{"compound": "GeHf2O6", "space_group": "C222", "system": "at 1 GPa", "method": "GLLB-SC", "calculated smallest direct gap [eV]": 8.578}
{"compound": "monoclinic Li2H2SeO5", "space_group": "P21", "system": "-0.8% uniaxial strain along [001]", "method": "DFT-PBEsol", "remark": "doubtful", "directionally averaged hole effective mass (harmonic mean) [m0]": 6.225}
{"compound": "monoclinic ordered Rb0.5Na3.5FeO3", "space_group": "C2/m", "method": "PBE+U", "enthalpy of formation [eV atom⁻¹]": -1.54}
{"compound": "orthorhombic IrNiGe2", "space_group": "Pmn21", "method": "DFT (LDA)", "near-Fermi-level density of states (DOS, window half-width ≈ 0.2 eV) [states/eV per atom]": 0.190}
{"compound": "monoclinic ordered Hf0.5Ti0.5O2", "space_group": "P21", "system": "+3% uniaxial strain along [001], other dimensions held", "observed": "Hf0.5Ti0.5O2 (orthorhombic, Pbcn): optical gap 3.42 eV (film, annealed, indirect allowed transition, XPS Hf:Ti 0.38:0.62, optical absorption)", "method": "DFT-r2SCAN", "calculated VBM–CBM gap [eV]": 2.93}
{"compound": "orthorhombic ZrGeTe4", "space_group": "Cmc21", "observed": "a = 3.979, b = 15.93, c = 10.996 Å (150 K, diffraction, on the paper's own axes)", "method": "r2SCAN+D3(BJ)", "cell length a [Å]": 4.006, "b [Å]": 16.16, "c-axis lattice parameter [Å]": 11.06, "calculated density [g/cm3]": 6.256, "⟨d_NN⟩ [Å]": 2.732, "min. Ge–1NN distance [Å]": 2.682}
{"compound": "LiO4I", "space_group": "I41/a", "method": "DFT-PBE", "total (electronic + ionic) dielectric constant": 5.6}
{"compound": "rhombohedral CSi3", "space_group": "R3m", "method": "DFT-PBEsol", "volume per atom [Å3/atom]": 14.3}
{"compound": "orthorhombic ordered Ba0.5Sr0.5HfO3", "space_group": "Cmmm", "method": "MACE-MPA-0 (machine-learned potential)", "G_H [GPa]": 93.99, "Young's modulus E in the Hill approximation [GPa]": 234.2, "Poisson's ratio (Voigt–Reuss–Hill average)": 0.246, "isotropic aggregate V_P [km/s]": 5.992, "polycrystalline transverse sound velocity [km/s]": 3.478, "Debye temperature Θ_D from the average sound velocity [K]": 471.4}
{"compound": "Cs3La3Si2Cl4", "space_group": "Cc", "method": "DFT-r2SCAN", "volume per atom [Å3/atom]": 38.5}
{"compound": "orthorhombic Mn3NiSi2O8", "space_group": "Imma", "method": "PBE+U", "net magnetization [μB/atom]": 0.21}
{"compound": "cubic Sr2InNbO6", "space_group": "Fm-3m", "method": "DFT-PBEsol", "enthalpy of formation [eV atom⁻¹]": -2.66}
{"compound": "ordered In0.5Ga0.5S0.5Se0.5", "system": "2D form, +4.8% uniaxial strain in its plane, at right angles to a shortest lattice vector, other dimensions held", "method": "HSE06@PBE", "remark": "doubtful", "electron affinity [eV]": 4.80}
{"compound": "trigonal GaAl2N3", "space_group": "P-3m1", "method": "PBE+D3(BJ)", "volume per atom [Å3/atom]": 10.3}
{"compound": "low quartz (SiO2)", "observed": "band gap 9.0 eV (quartz, approximate)", "method": "DFT-PBE", "calculated VBM–CBM gap [eV]": 5.76}
{"compound": "MoSi2-type Hf2Cu", "space_group": "I4/mmm", "system": "-1.6% biaxial strain in the (001) plane", "method": "DFT-PBEsol", "near-Fermi-level density of states (DOS, window half-width ≈ 0.2 eV) [states/eV per atom]": 0.507, "average Fermi velocity [10⁵ m/s]": 4.226, "strain energy [meV per atom]": 5.207, "average in-plane normal stress (+ tensile, − compressive) [GPa]": -2.967}
{"compound": "τ-Hf3Ni20B6", "observed": "a = 10.649 Å (Cr23C6 type (tau))", "method": "DFT-PBE", "cell length a [Å]": 10.65}
{"compound": "orthorhombic HfNiSi2", "space_group": "Pmn21", "system": "+2.25% biaxial strain in the (001) plane, other dimensions held", "method": "DFT-PBEsol", "near-Fermi-level density of states (DOS, window half-width ≈ 0.2 eV) [states/eV per atom]": 0.305, "strain energy [meV per atom]": 16.69, "average in-plane normal stress (+ tensile, − compressive) [GPa]": 8.110}
{"compound": "InS", "system": "sheet, +1.5% uniaxial strain in its plane, at right angles to a shortest lattice vector, other dimensions held", "method": "TPSS", "electron affinity [eV]": 4.37}
{"compound": "orthorhombic TaVO5", "space_group": "Pmn21", "system": "+0.8% biaxial strain in the (010) plane", "method": "PET-OMAD-S+D3(BJ) (machine-learned potential)", "remark": "without LO-TO splitting", "highest optical phonon frequency at Γ [1/cm]": 991}
{"compound": "trigonal Sn3STe2", "space_group": "P-3m1", "system": "on the lattice of Pb3STe2", "method": "SevenNet-l3i5 (machine-learned potential)", "bulk modulus B_0 [GPa]": 28}
{"compound": "monoclinic Zr3NiSi4", "space_group": "Pm", "method": "DFT-PBEsol", "calculated density [g/cm3]": 5.681, "⟨d_NN⟩ [Å]": 2.489, "cell length a [Å]": 5.125, "b [Å]": 3.792, "c-axis lattice parameter [Å]": 6.798, "angle between the a and c axes of the conventional cell [°]": 100.3}
{"compound": "pyrochlore Y2Mn2O7", "system": "-2.25% uniaxial strain along [001]", "method": "PBE+U", "largest atomic spin magnetic moment [μ_B]": 3.086}
{"compound": "HAlO2", "system": "sheet, +2.4% uniaxial strain in its plane, at right angles to a shortest lattice vector", "method": "DFT-PBE", "VBM depth below vacuum [eV]": 5.79}